Ge2SeS (Pmc21), +1.2% biaxial strain in the (001) plane / rev-vdW-DF2 / total energy per atom referenced to zero strain 1.820 meV/atom / half-trace of the in-plane stress tensor (compression negative) 1.115 GPa
O2 Se1 Sr1 Zr1 (P4/mmm) / DFT (PBE) / ΔE_f -2.54 eV atom⁻¹
Ba3 O9 Sn1 Ti2 (P4/mmm) / DFT (PBE) / volumetric mass density 6.311 g/cm³ / nearest-neighbor distance averaged over all atoms 2.178 Å / lattice parameter a 4.078 Å / c lattice constant 12.19 Å / Ba-site bond length averaged over the 12 nearest neighbours 2.880 Å
Lu1 Nb1 S6, 2D sheet, uniaxial ΔL/L_0 = +3% along the in-plane direction orthogonal to a shortest lattice vector / DFT (PBEsol) / vacuum work function 5.85 eV
Al2 Ga1 In1 O6 (Cm), (010) plane strained biaxially by -3% / DFT (PBEsol) / calculated E_g 3.07 eV
O6 Pb1 Sn1 Ti2 (P4/mmm) / DFT (PBEsol) / harmonic mean of the directional hole effective masses 0.388 m₀
Co1 Ga1 Nd1 (Pnma) / DFT (PBE) (remark: 4f levels left out) / calculated lowest unoccupied minus highest occupied band energy on the Brillouin-zone sampling grid (can exceed the band gap, 0 if smaller than 0.1 eV) 0.00 eV
B2 CoFe (Pm-3m), (001) plane strained biaxially by -2% / SevenNet-l3i5 (machine-learned potential) (remark: without LO-TO splitting) / highest-frequency Γ mode without LO–TO splitting 186 cm⁻¹
Cu1 Nb1 O3 (R-3c), uniaxial strain ∥ [11-20]: -3%, transverse dimensions constant / DFT (PBE) (remark: doubtful) / harmonic mean of the directional hole effective masses 2.493 m₀
Ca1 Mg4 Yb1 (P-6m2) / PET-OMat-S (machine-learned potential) / c44 18.05 GPa
Cr3 Mo1 O8 (P2/m), -2.4% [001] uniaxial strain / DFT (PBEsol) / net magnetization 0.59 μ_B/atom
Bi1 In1 Pb1 Te4 (I-4m2) / DFT (PBEsol) / ΔE_f -0.13 eV atom⁻¹
Cu2 Ga1 In1 Se4 (Aem2) / rSCAN (remark: doubtful: it includes the strain energy of another functional's geometry) / relative energy E_rel (reference: I-4 ordering) 34.29 meV/atom
Mo1 N2 Ta1 (P-6), +1% [11-20] uniaxial strain / DFT (PBE) / V/N 11.3 Å³/atom
Ba1 O6 Sr1 Zr2 (Fm-3m), pressurized to 7.5 GPa / rigid-ion Morse (force field) / V/N 14.0 Å³/atom
zinc-blende SiGe (F-43m) / HSE06 hybrid DFT / calculated E_g 1.21 eV; vs experiment: Si0.5Ge0.5 (alloy, amorphous): optical gap = 1.43 eV (film, hydrogenated a-Si,Ge:H, about 50 at.% Ge, magnetron sputtered, Tauc plot)
L12 Fe3Pt (Pm-3m), +2% uniaxial strain along [001], other dimensions held / DFT (PBE) / net magnetization 2.05 μ_B/atom; vs experiment: unstrained Fe0.75Pt0.25 (alloy, Fm-3m): saturation moment per atom = 2.02 μB (experiment)
C5 Nb1 Si4 (R3m) / PET-MAD-S 1.6 (machine-learned potential) / ΔE_f -0.19 eV atom⁻¹
cubic CaTiO3 (Pm-3m), +1% biaxial strain in the (001) plane / rigid-ion Morse (force field) / total energy per atom referenced to zero strain 2.132 meV/atom / half-trace of the in-plane stress tensor (compression negative) 2.943 GPa
Fe2 Ni2 Pd3 Pt1 (Pmm2), (001) plane strained biaxially by +0.8% / DFT (PBEsol) / net magnetization 1.14 μ_B/atom
C2 Cs1 Lu1 O6 (C2/c) / DFT (PBEsol) / K_0 38 GPa
Si2 Sn2 Sr1 (P-3m1), +1.5% [0001] uniaxial strain / DFT (PBE) / V/N 27.6 Å³/atom
MgZn2O3 (P-3m1), +3% biaxial strain in the (0001) plane / DFT (PBEsol) / ε(0) 23.8
Pb2TiNbO6 (P4/mmm), +3% shear strain between [100] and [001] / DFT (PBEsol) (remark: doubtful: the k-mesh, or the interpolation on it, may be too coarse) / total energy per atom referenced to zero strain 1.822 meV/atom / shear stress component 1.703 GPa
lanthanum hexaboride (Pm-3m) / DFT (PBEsol) / density of states N(E) averaged over approximately E_F ± 0.2 eV 0.129 states/eV per atom / polycrystalline shear modulus in the Voigt-Reuss-Hill approximation 134.3 GPa / VRH Young's modulus 323.1 GPa / c11 489.3 GPa / c12 26.81 GPa / c44 91.87 GPa; vs experiment: Young's modulus = 402 GPa, C11 = 474 GPa (single crystal, 200 K, ultrasonic), C12 = 18.2 GPa (single crystal, 300 K, sound velocity), C44 = 90.1 GPa (single crystal, 300 K, sound velocity)
Al3 As3 P1 Sb1 (Pm) / DFT-LDA / V/N 22.7 Å³/atom
C3 Fe17 Sc2 (R-3m), +2.4% [0001] uniaxial strain / DFT (PBEsol) / V/N 11.2 Å³/atom
TaTi3Si4 (Pmmm), +2% uniaxial strain along [001] / DFT (PBEsol) / longest Si bond length in the first coordination shell 2.906 Å / mean transverse normal strain -0.819 %
rock-salt mercuric sulfide / DFT-LDA / V/N 19.8 Å³/atom; vs experiment: HgS (F-43m): volume = 25.05 Å³/atom (diffraction)
As4 Ge3 (P-43m) / revTPSS / polycrystalline shear modulus in the Voigt-Reuss-Hill approximation 30.08 GPa / VRH Young's modulus 75.85 GPa / c11 84.34 GPa / c12 37.04 GPa / c44 35.34 GPa / Poisson's ratio (Voigt–Reuss–Hill average) 0.261
cubic germanium monotelluride / DFT (PBE) / calculated E_g 0.37 eV; vs experiment: GeTe (R3m): optical gap = 0.8 eV (crystalline, approximate absorption edge, probably Burstein-shifted above the true gap)
tetragonal strontium dicarbide (I4/mmm), uniaxial strain ∥ [110]: +3%, transverse dimensions constant / PBEsol+D4 / total energy per atom referenced to zero strain 4.904 meV/atom / stress along the uniaxial loading direction (positive for tension) 2.703 GPa